DFT results

When a (11-20)-oriented LaAuAs surface (P3m1) (slab thickness = 6.6 Å) is calculated with MS-PBEl (remark: doubtful: it includes the strain energy of another functional's geometry), the surface energy per unit area is 0.83 J m-2.
We ran LDA on Ba2Pb2HfZr3O12 (P-4m2) (remark: doubtful: it includes the strain energy of another functional's geometry) and found that its enthalpy of mixing ΔH_mix from the Fm-3m end members BaPbHf2O6 and BaPbZr2O6 is 0.035 meV/atom.
We ran r²SCAN+rVV10 on a (010)-oriented surface of Cu2GeS3 (copper germanium sulfide) (Cmc2_1) (slab thickness = 9.6 Å) and found that its electron affinity is 4.29 eV.
We ran HSE06 on Mg2Rh3In (Cmmm) and found that its mean density of states in a window of roughly ±0.4 eV centred on E_F is 0.328 states/eV per atom.
When a (001)-oriented Ca2Ni surface (Cmcm) (slab thickness = 9.9 Å) is calculated with PBEsol, the WF is 2.73 eV.
We ran r²SCAN+D3(BJ)-ATM on a Ta_Te center in a sheet of TeSe2 (1 out of 16) (remark: doubtful) and found that its WF is 4.78 eV.
When a V_O (q = 0) center (6-fold site) in BaMgLa2O5 (Immm) (supercell of 45 atoms) is calculated with r²SCAN, the maximum host-atom displacement is 0.061 Å.
When a (010)-oriented LaPd8In2 surface (P-1) (slab thickness = 6.2 Å) is calculated with AM05 (remark: doubtful: it includes the strain energy of another functional's geometry), the surface energy per unit area is 1.47 J m-2.
We ran LDA+U on the (10-10) surface of LiCrSe2 (P-3m1) (9.5 Å film) and found that its net magnetic moment μ is 0.75 Bohr magnetons per atom.
We ran PET-OMat-S (machine-learned potential) on V3Ga2 (P4/mbm) and found that its incompressibility is 153 GPa.
We ran r²SCAN on RuWO5 (Pmma) and found that its mean density of states in a window of roughly ±0.4 eV centred on E_F is 0.187 states/eV per atom.
We ran r²SCAN on YInAl6N8 (Pm) and found that its a is 5.548 Å, its lattice constant b is 3.224 Å and its c lattice constant is 10.61 Å.
When an Al_Zn center (site 1 of 2) in MgZn2Te3 (P2_1) (1 out of 8) is calculated with r²SCAN, the a is 6.282 Å, the lattice constant b is 6.278 Å, the c lattice constant is 9.862 Å, the average distance from the impurity site to the 4 nearest atoms is 2.700 Å and the change in average atomic volume is 1.632 %.
When a V_Al (q = 0) center (site 4 of 6) in Re4Al11 (P-1) (supercell of 30 atoms) is calculated with PBEsol, the mean density of states in a window of roughly ±0.4 eV centred on E_F is 0.389 states/eV per atom.
We ran r²SCAN+rVV10+SOC on Ti5WRu6 (Immm) and found that its mean density of states in a window of roughly ±0.4 eV centred on E_F is 0.657 states/eV per atom.
When a (110)-oriented Sr2Pd3 surface (Cmce) (slab thickness = 9.7 Å) is calculated with PBEsol, the surface energy per unit area is 1.09 J m-2.
When the (100) surface of Ti2Te3 (C2/m) (12.0 Å film) is calculated with MS-B86bl, the WF is 4.25 eV.
We ran r²SCAN on Ga substituting for Ta in Ta2Si (I4/mcm) (1 in 16) and found that its a is 6.182 Å, its c lattice constant is 5.009 Å, its average distance from the impurity site to the 15 nearest atoms is 3.015 Å and its change in average atomic volume is -0.363 %.
We ran r²SCAN on W3ZrS6Te2 (Imm2) (remark: doubtful: it includes the strain energy of another functional's geometry) and found that its E_f is -0.82 eV/atom.
We ran r²SCAN on Y3IrO7 (Cmcm) and found that its mean atomic volume is 12.7 Å³ per atom.
When a Bi_Ge center (site 2 of 6) in PbSi5Ge6 (P3m1) (1 out of 18) is calculated with r²SCAN, the a is 3.985 Å, the c lattice constant is 20.26 Å, the average distance from the impurity site to the 4 nearest atoms is 2.839 Å and the change in average atomic volume is 1.907 %.
We ran HISS on Br substituting for S (site 1 of 3) in Cu2CdSnS4 (Pmn21) (1 in 16) (remark: doubtful) and found that its theoretical maximum gap around the Fermi energy is 0.810 eV. In the lab, undoped Cu2CdSnS4 (I-42m) shows a band gap of 1.45 eV.
When the (100) surface of Rh2CoSb (I4/mmm) (7.9 Å film) is calculated with r²SCAN, the mean density of states in a window of roughly ±0.2 eV centred on E_F is 0.566 states/eV per atom, the DOS spin polarization near E_F is -4.27 % and the maximum spin magnetic moment on a single atom is 2.119 μB.
When a V_In (q = 0) center (next to 2 As and 2 P) in In3Ga3P4As2 (Pmm2) (24-atom supercell, referenced to the pure elements) is calculated with HSE06 (remark: doubtful: it includes the strain energy of another functional's geometry), the energy of formation is 2.96 eV.
When Ga4Si2TeSe (I-4) is calculated with PBEsol, the theoretical band gap is 0.59 eV.
When Ca3MgPd8 (R3m) is calculated with HISS, the mean density of states in a window of roughly ±0.4 eV centred on E_F is 0.332 states/eV per atom.
When a Ta_Cm center in CmO2 (Fm-3m) (1 out of 8) is calculated with PBEsol, the a is 5.314 Å, the average distance from the impurity site to the 8 nearest atoms is 2.136 Å and the change in average atomic volume is -2.453 %.
When a Hg_Zn center in SrPt2ZnIn (I-4m2) (1 out of 5) is calculated with PBEsol, the mean density of states in a window of roughly ±0.4 eV centred on E_F is 0.433 states/eV per atom.
We ran HSE06 on the (10-10) surface of FeCo3Pd2 (P-3m1) (9.1 Å film) and found that its net magnetic moment μ is 1.64 Bohr magnetons per atom.
We ran HSE06 on Sc4IrBi2 (I4/mcm) and found that its mean density of states in a window of roughly ±0.4 eV centred on E_F is 0.532 states/eV per atom.
When a Cr_Mg center in wurtzite magnesium telluride (P6_3mc) (1 out of 18) is calculated with r²SCAN, the theoretical ε(lowest unoccupied) − ε(highest occupied) is 0.403 eV.
When a Ti_Ir (q = 0) center in ZrTiIr2Co2Zn2 (P-4m2) (supercell of 32 atoms) is calculated with r²SCAN (remark: doubtful: the result may have an error that comes from the set-up or the analysis), the average displacement of first-nearest-neighbor atoms away from the defect site is 0.008 Å.